Simulation summary

Formula	Space group	Case	Method	Theoretical bandgap energy [eV]	experiment
hexagonal ordered In₀.₅Ga₀.₅S	P6̄m2	-	HSE06@PBE	1.91	-
Lu3AsSe3	R3m	-	PBE0@PBE	1.85	-
FeNbO4	F222	-	HSE06	2.77	FeNbO4 (alloy, Pbcn): band gap 2.08 eV (photoelectrochemical spectral response)
tetragonal SnHf₃O₈	P4/mmm	-	HSE06@PBE	3.10	-
tetragonal AlScY₂O₆	P4/mmm	-	GGA-PBEsol	2.31	-
InGa5P3As3	P3m1	at 4.5 GPa	PBE0@PBE	2.27	-
rhombohedral C₃Si	R3m	-	GGA-PBE	1.48	-
PbO	-	sheet, +3% uniaxial strain in its plane, at right angles to a shortest lattice vector, other dimensions held	GGA-PBEsol	2.44	-
orthorhombic Ag₅PS₄I₂	Amm2	-	r2SCAN+D3(BJ)	1.44	-
tetragonal ordered GaP₀.₅As₀.₅	P4̄m2	+2.25% shear strain between [110] and [001]	GW (G0W0 from PBEsol)	1.42	unstrained GaP0.5As0.5 (alloy, F-43m): band gap 2.05 eV
trigonal B₂NAs	P3m1	at 2 GPa	r2SCAN+rVV10	0.00	-
cubic BiCsO₃	Pm3̄m	-0.8% uniaxial strain along [001]	GGA-PBEsol	0.00	-
orthorhombic Al₃PAsSb	Imm2	-	PBE+D3	1.17	-
beta-GaSe	P6₃/mmc	-	HSE06	1.71	band gap 2.0 eV
Nb2AsP3	Cm	-2.25% uniaxial strain along [001]	LAK	0.00	-
alpha-cristobalite SiO₂	-	+2% uniaxial strain along [110], other dimensions held	PBE0@PBE	7.98	unstrained SiO2 (amorphous, fused silica): band gap 8.9 eV